Computed values

crystal & space group & case & functional & theoretical band gap [eV] & observed \\
\hline
KO3Ta & R-3 & (11-20) surface, 5.4 Å thick layer & HISS & 6.5 & bulk KO3Ta (Pm-3m): band gap = 3.5 eV (powder, diffuse reflectance) \\